Calculated properties

An ultrathin sheet of Bi<sub>2</sub>Sb<sub>4</sub>Te<sub>9</sub> was studied in PBEsol, where its ionization potential equals 5.08 eV.

Within PBEsol, the (010) ordered In<sub>0.5</sub>Ga<sub>0.25</sub>Al<sub>0.25</sub>As surface (space group Cm) (8.3-Å-thick slab) is found to have an ionization potential of 5.06 eV.

Within r2SCAN+D4, the (11-20) wurtzite AlN surface (space group P6<sub>3</sub>mc) (7.8-Å-thick slab) is found to have an ionization potential of 5.82 eV. When AlN (P63mc) is measured, the ionisation energy is 9.5 eV (air-exposed epitaxial film, unchanged after sputter and anneal, synchrotron ARUPS).

A (110) slab of CdTe (~9 Å thick, outermost Te replaced by Se) was studied in PBEsol+D3(BJ), where its ionization potential equals 5.51 eV.

A sheet of hexagonal GeSb2Te4 (space group R-3m) (2 layers) was studied in LDA, where its ionization potential equals 3.96 eV.

Within WC, an ultrathin sheet of ScTeI (remark: doubtful) is found to have an ionization potential of 5.84 eV.

Within PBE+D3(BJ), an ultrathin sheet of Nb<sub>2</sub>O<sub>5</sub> (space group P2<sub>1</sub>/m) (1-layer) is found to have an ionization potential of 9.28 eV. When Nb2O5 (phase not stated) is measured, the ionisation energy is 7.79 eV.

the (11-20) CuPt-ordered GaAs<sub>0.5</sub>Sb<sub>0.5</sub> surface (space group R3m) (8.3-Å-thick slab) was studied in PBE, where its ionization potential equals 4.60 eV.

Within PBEsol, the (001) orthorhombic LaScO<sub>3</sub> surface (11.3-Å-thick slab) is found to have an ionization potential of 5.59 eV.

the (11-20) ordered Mg<sub>0.25</sub>Zn<sub>0.75</sub>O surface (space group P3m1) (6.6-Å-thick slab) was studied in HSE06@PBE, where its ionization potential equals 7.39 eV.

Within PBEsol, the (001) surface of diamond cubic Si (space group Fd-3m) (21.7 Å film, hydrogen-capped) is found to have an ionization potential of 4.76 eV.

Within HSE06@PBE, the (010) MgPbS<sub>2</sub> surface (space group Pmmn) (17.1-Å-thick slab) is found to have an ionization potential of 4.97 eV.

An ultrathin sheet of orthorhombic GeS (3 monolayers) was studied in LDA, where its ionization potential equals 4.84 eV. In experiments on GeS (orthorhombic layered, Pnma), the ionisation energy is 5.74 eV (XPS).

Within PBE, the (100) surface of InGa2P2As (space group Imm2) (8.1 Å film) is found to have an ionization potential of 5.13 eV.

A (110) slab of SrTe (~9 Å thick, outermost Sr replaced by Ba) was studied in PBE, where its ionization potential equals 3.90 eV.

The (11-20) surface of Al2NP (space group P3m1) (5.2 Å film) was studied in BLYP, where its ionization potential equals 5.02 eV.

the (110) tetragonal SiS<sub>2</sub> surface (space group I-42d) (7.6-Å-thick slab) was studied in MS2, where its ionization potential equals 6.94 eV.

Within PBE0@PBE, an ultrathin sheet of 1T-HfS<sub>2</sub> (space group P-3m1) (3 monolayers) is found to have an ionization potential of 7.21 eV.

Within HSE06, the (110) surface of rutile HfO2 (space group P42/mnm) (10.4 Å film) is found to have an ionization potential of 7.97 eV.

The (110) surface of C (space group Fd-3m) (3.8 Å film, hydrogen-capped) was studied in HSE06@PBE, where its ionization potential equals 4.50 eV.

Within r2SCAN+rVV10, an ultrathin sheet of TiS<sub>2</sub> (space group P-3m1) (2 monolayers) is found to have an ionization potential of 6.09 eV.

the (11-20) ordered Cd<sub>0.5</sub>Hg<sub>0.5</sub>S<sub>0.5</sub>Se<sub>0.5</sub> surface (space group P3m1) (6.3-Å-thick slab) was studied in PBE, where its ionization potential equals 5.69 eV.

the (110) zinc-blende Sn<sub>0.5</sub>Ge<sub>0.5</sub> surface (11.0 Å layer with hydrogen surface passivation) was studied in LDA, where its ionization potential equals 4.61 eV.

The (010) surface of Sn2Ge3SeTe4 (space group Cm) (4.2 Å film) was studied in PBEsol (remark: doubtful: the k-mesh, or the interpolation on it, may be too coarse), where its ionization potential equals 4.52 eV.

Within PBE, a sheet of SnPtSe4 (space group C2/c) (1 layer) is found to have an ionization potential of 5.89 eV.

Within HSE06@PBE, an ultrathin sheet of WSeTe (space group P-3m1) (4 monolayers) is found to have an ionization potential of 4.33 eV.

Within HSE06@PBE, the (010) MgGeAs<sub>2</sub> surface (space group Pna2<sub>1</sub>) (12.6-Å-thick slab) is found to have an ionization potential of 5.58 eV.

An ultrathin sheet of Y<sub>2</sub>GeI<sub>2</sub> (space group R-3m) (3 monolayers) was studied in rVV10, where its ionization potential equals 4.58 eV.

A sheet of PbBr2 (space group Cmce) (4 layers) was studied in PBE, where its ionization potential equals 6.81 eV.

Within r²SCAN, the (100) In<sub>2</sub>AlSb<sub>3</sub> surface (space group I-4m2) (6.8-Å-thick slab) is found to have an ionization potential of 4.87 eV.

Within PBE, a (001) slab of GeO<sub>2</sub> (~11 Å thick, outermost O replaced by S) is found to have an ionization potential of 6.94 eV.

The (001) surface of InGaAlN3 (space group P21) (4.9 Å film) was studied in PBEsol, where its ionization potential equals 5.89 eV.